How well do first-principles methods describe BiI3-type VI3?

Density: calculated: r2SCAN+rVV10 5.13 g/cm³ | experiment: 5.21 g/cm³ (rhombohedral)
Formation energy: calculated: r2SCAN+rVV10 -0.694 eV/atom | experiment: -280.33 kJ/mol, or -0.72636 eV/atom (formation enthalpy, hexagonal, 298 K); -67 kcal/mol, or -0.726 eV/atom (formation enthalpy, BiI3 type, 298 K)
Net moment: calculated: r2SCAN+rVV10 0 μB/atom | experiment: 0.3 μB (saturation moment per atom, magnetization)